Computed values

Q: What does DFT (LDA) give for Sc3PtO (Pm-3m, No. 221)?
A: The mean atomic volume is 15.2 Å3/atom.

Q: What does DFT (r2SCAN) give for beta-brass (CuZn) (Pm-3m, No. 221)?
A: The DOS within ~0.4 eV of EF is 0.236 states/eV per atom.

Task: estimate the revM11 result for wurtzite BeO (+2.4% uniaxial deformation along [1-100]).
Answer: theoretical lowest direct bandgap 15.49 eV
When unstrained BeO (wurtzite, P63mc) is measured, the band gap is 10.6 eV.

Q: What does DFT (r2SCAN) give for beta-NaFeO2-type MgSiN2 ((001) in-plane biaxial strain of +1.6%, no out-of-plane cell relaxation) (remark: without LO-TO splitting)?
A: The maximum zone-center phonon frequency (no LO-TO splitting) is 947 cm^-1.
Measurements on unstrained MgSiN2 (wurtzite-derived orthorhombic, Pna21) find a highest zone-centre phonon of 1026 cm⁻¹ (powder, Raman).

Q: What does DFT-PBEsol give for ZrAgAl (P-6m2, No. 187)?
A: The DOS within ~0.2 eV of EF is 0.708 states/eV per atom, the mean Fermi velocity ⟨vF⟩ is 3.544 10⁵ m/s, the G_Hill is 61.03 GPa, the VRH Young's modulus is 156.2 GPa, the elastic stiffness coefficient c11 is 218.9 GPa and the elastic stiffness coefficient c12 is 79.41 GPa.

Task: estimate the DFT-PBEsol result for MgLaAg2Al (I-4m2, No. 119).
Answer: compression modulus 71 GPa

Task: estimate the hybrid DFT (HSE06) result for K4Pb2BiSb3 (Cm, No. 8).
Answer: theoretical band-gap energy 0.49 eV

Task: estimate the DFT-PBEsol result for AgGa5Te8 (P-42m, No. 111).
Answer: compression modulus 33 GPa